Compound & Symmetry & Case & Functional & Remark & Result & expt. \\
\hline
ZnAs2 & I4122 & - & HSE06 with spin-orbit coupling & - & calculated band gap 1.08 eV & ZnAs2 (monoclinic, P21/c): band gap = 1.05 eV (exciton optical spectroscopy) \\
ZnYCsTe3 & Cmcm & - & r2SCAN, of the electrons alone, at long wavelengths & - & birefringence 0.409; refractive index 2.464 & - \\
RhLi2 & P6/mmm & - & GGA-PBE & - & volume 13.5 Å³ per atom & - \\
BeAs2 & I41/amd & - & r2SCAN meta-GGA & - & magnetic moment 0.00 μB per atom & - \\
Zn2CaN2 & P-3m1 & - & r2SCAN meta-GGA & - & calculated least direct gap 1.13 eV & band gap = 1.8 eV (trigonal P-3m1, powder, 300 K, diffuse reflectance) \\
PbB2O4 & R-3 & - & r2SCAN meta-GGA & - & electronic permittivity 3.40; lowest optical vibration at Γ 37 cm⁻¹; highest vibration at Γ, with the longitudinal shift 1499 cm⁻¹ & - \\
TiGeO4 & I-4m2 & - & r2SCAN, for one domain at 0 K & - & size of the longitudinal piezoelectric coefficient d along c 0.0 pC/N & - \\
K2CuGaP2 & Ibam & - & r2SCAN+rVV10 with independent particles and HSE06's gap & - & electronic permittivity by independent particles 8.11; spread of the onset of absorption between polarisations 0.46 eV; limiting solar efficiency of a film 500 nm thick 10.8 %; absorption coefficient at 589 nm 2.18 per μm & - \\
HfOS & P213 & - & r2SCAN meta-GGA & - & calculated band gap 3.29 eV & - \\
SrRu2P2 & I4/mmm & - & phonons alone in r2SCAN, at 300 K & - & mean free path of electrons at 300 K in r2SCAN 9.3 nm & - \\
Cs3BO3 & Pbam & - & at 0 K, the Pockels tensor & - & largest clamped Pockels coefficient r 0.00 pm/V; clamped n³r over the permittivity along the field in the best direction 0.00 pm/V; largest clamped n³r 0.00 pm/V & - \\
CaAsO2Cl & P21/m & - & r2SCAN meta-GGA & - & magnetic moment 0.00 μB per atom & - \\
CuScAsP & P4/nmm & - & r2SCAN+rVV10, for the best-conducting or the mean polarisation & above a zero of ε1 at 2.32 eV that is too damped to count & energy of the lowest plasmon for the best-conducting or the mean polarisation 18.33 eV & - \\
PdRuAs2Se2 & P21/c & - & r2SCAN+rVV10 & - & calculated band gap 0.00 eV & - \\
PbBr2 & Fm-3m & - & r2SCAN meta-GGA & - & density-of-states mass of the electrons 1.56 mₑ; electron mass in the lightest direction 0.41 mₑ; electron mass in the heaviest direction 0.41 mₑ; electrons' distance to the next band at their edge 1.55 eV; density-of-states mass of the holes 5.29 mₑ; hole mass in the lightest direction 1.14 mₑ & - \\
TcScC2 & P63/mmc & - & r2SCAN meta-GGA & - & formation energy -0.42 eV per atom & - \\
ilmenite-type NbLiO3 & R-3 & gap: HSE06 & the Bethe-Salpeter equation (on r2SCAN's bands, from HSE06's gap) & - & photon energy of the first bright exciton (counted from HSE06's gap) 4.45 eV & - \\
Ca2ScAsS2 & I4/mmm & - & HSE06 hybrid DFT & - & calculated least direct gap 0.57 eV; density 3.31 g/cm³; energy above competing phases 73 meV/atom & - \\
Cs2B2S3O13 & P21/c & - & r2SCAN+rVV10 & - & formation energy -1.96 eV per atom & - \\
LaLiSe2 & I41/amd & - & r2SCAN+rVV10 & - & density 4.79 g/cm³; energy above competing phases 55 meV/atom; cohesive energy 4.76 eV/atom & - \\
InIO4 & Cmcm & - & r2SCAN+rVV10 & - & calculated least direct gap 3.42 eV & - \\
Lu8Te & P-62m & - & r2SCAN+rVV10 & - & density 10.09 g/cm³; energy above competing phases -7 meV/atom; cohesive energy 4.67 eV/atom; states at Fermi level 0.83 per eV per atom & - \\
HgW2AsS3 & P-6m2 & - & HSE06 hybrid DFT & - & volume 28.1 Å³ per atom & - \\
HgSCNCl & Pnma & - & derived from perturbation theory for the dielectric response (r2SCAN) & - & birefringence within the layers 0.426 & - \\
Ga4Ti2Y & I4/mmm & - & r2SCAN+rVV10 & - & density 6.28 g/cm³; energy above competing phases 24 meV/atom; cohesive energy 4.38 eV/atom; states at Fermi level 0.51 per eV per atom & - \\
InSrPO4 & Pnma & - & an independent-particle absorption spectrum (r2SCAN+rVV10, shifted to HSE06's gap) & - & birefringence at 589 nm 0.115; refractive index at 589 nm 2.06; calculated height of the onset of absorption above the band gap 0.14 eV & - \\
Zn3TeO6 & R3 & - & evGW0 & - & calculated band gap 3.81 eV & - \\
Be2MgP2 & P-3m1 & Li-on-Mg substitution (Li_Mg) & the study of a defect (r2SCAN, against HSE06's band edges) & - & defect's formation energy in mid-gap, under the growth that favours it -0.29 eV & - \\
ZnAu3 & I4/mmm & - & r2SCAN, from the optical spectrum & - & plasma energy of the free electrons 6.85 eV & - \\
AlIrScLi & F-43m & - & r2SCAN meta-GGA & - & volume 15.4 Å³ per atom & - \\
Al5VHfSi & Pmm2 & - & GGA-PBE & - & volume 15.6 Å³ per atom & - \\
Ca2HgSi & Fm-3m & - & r2SCAN meta-GGA & - & volume 24.9 Å³ per atom & - \\